rev-vdW-DF2 predicts that a niobium dopant on a tungsten site (next to 6 Se) in ordered WSe1.5Te0.5 (space group P3m1, No. 156) (1 in every 8 substituted) has an energy of substitution of -1.11 eV.

r²SCAN gives a neutral Ge-on-Si antisite in Si2GeSn (space group P-4m2) (32-atom cell, from the pure elements) (remark: doubtful: it includes the strain energy of another functional's geometry) an energy of formation of -0.14 eV.

r²SCAN gives a (101)-oriented surface of PtGe4 (space group P4/nbm, No. 125) (7.6 Å thin film) a WF of 4.47 eV.

PBE+D3(BJ) predicts that a sheet of gamma-InSe (space group R3m) (1 layer) has an electron effective mass m* of 0.18 m₀.

GGA-PBE gives a nanosheet of ordered GeTe0.5Se0.5 a ΔE_mix vs. isostructural 2D GeSe and 2D GeTe of 6.869 meV per atom.

r²SCAN gives LuPtSn (space group P-62m) a volume of 20.9 Å3/atom.

As measured, Ga2O3 (C2/m) has a volume of 10.44 Å³/atom (273 K, diffraction). r²SCAN gives β-gallium(III) oxide a volume of 10.5 Å3/atom.

LDA predicts that a (100)-oriented surface of ordered SrZr0.5Ti0.5O3 (space group I4/m, No. 87) (11.2 Å thin film) (remark: doubtful: it includes the strain energy of another functional's geometry) has an E_surf of 1.26 J/m².

r²SCAN gives a ruthenium dopant on an iridium site in ThIr3B2 (space group P6/mmm, No. 191) (1 in every 18 substituted) a DOS within ~0.4 eV of E_F of 0.380 states/eV per atom.

GGA-PBEsol gives a (001) film of Pt2GeSi (about 7 Å thick (on the ordered crystal's own axes)) a WF of 4.86 eV.

r²SCAN gives Ca6Cu3Al19Sn2 (space group Cmm2, No. 35) (dopant pair: middle) a DOS within ~0.4 eV of E_F of 0.254 states/eV per atom.

BLYP predicts that a neutral barium vacancy in double perovskite barium magnesium tungstate (space group Fm-3m, No. 225) (30-atom supercell, elemental reference states) (remark: doubtful: it includes the strain energy of another functional's geometry) has an energy of formation of 8.70 eV.